DFT results

Ba$_{2}$NiMoSe$_{6}$ (space group Fm$\bar{3}$m) (at 1.5 GPa) was studied in PBEsol (remark: doubtful), where its spin polarisation near the Fermi level equals 18.07 % and its largest spin moment on one atom equals 0.776 μB.
CaCu5-type LaNi5 (space group P6/mmm) was studied in WC (remark: doubtful: the smearing may have much effect on the result), where its spin polarisation near the Fermi level equals -7.67 % and its largest spin moment on one atom equals 0.176 μB.
Within PBE, V3Ga (space group Pm-3n) (on the lattice of Nb3Ga) (remark: doubtful) is found to have a spin polarisation near the Fermi level of -41.19 % and a largest spin moment on one atom of 0.535 μB.
Within PBEsol, CrTiN2 (space group P4/mmm) (remark: doubtful) is found to have a spin polarisation near the Fermi level of 3.06 %.
Measurements on CoTi (Pm-3m) find a shear modulus of 54 GPa, a Young's modulus of 143 GPa, a C11 of 203 GPa (rectangular parallelepiped resonance), a C12 of 129 GPa (rectangular parallelepiped resonance) and a C44 of 68 GPa (rectangular parallelepiped resonance). Within PBEsol, CoTi (space group Pm$\bar{3}$m) (remark: not the ground state) is found to have a spin polarisation near the Fermi level of 16.32 %, a shear modulus (Hill average) of 52.61 GPa, a Young's modulus (Hill average) of 143.6 GPa, an elastic constant C11 of 228.0 GPa, an elastic constant C12 of 150.8 GPa and an elastic constant C44 of 64.73 GPa.
MnWSb$_{2}$ (space group P$\bar{3}$m1) was studied in PBEsol (remark: doubtful), where its spin polarisation near the Fermi level equals -15.11 %.
MgCoTe$_{2}$ (space group P$\bar{4}$m2) was studied in PBEsol (remark: not the ground state; doubtful), where its spin polarisation near the Fermi level equals -23.73 % and its largest spin moment on one atom equals 0.983 μB.
Within PBE, Fe$_{2}$Co$_{3}$Ag$_{3}$ (space group P4mm) (+0.75% uniaxial strain along [001]) (remark: doubtful) is found to have a spin polarisation near the Fermi level of -51.33 %.
An isolated sheet of VSe$_{2}$ was studied in WC, where its spin polarisation near the Fermi level equals -11.90 %.
Within vdW-DF-cx, VNbS4 (space group P-6m2) (remark: doubtful) is found to have a spin polarisation near the Fermi level of -16.28 %.
Within PBEsol, MnFePt$_{2}$ (space group P4/mmm) (remark: not the ground state) is found to have a spin polarisation near the Fermi level of -18.69 % and a largest spin moment on one atom of 3.213 μB.
Within PBE, BaYAgCuO$_{5}$ (space group P4mm) (-0.5% biaxial strain in the (001) plane) is found to have a spin polarisation near the Fermi level of -9.60 %, a largest spin moment on one atom of 0.158 μB, an energy relative to the unstrained cell of 0.673 meV/atom and a mean in-plane stress, positive in tension of -1.285 GPa.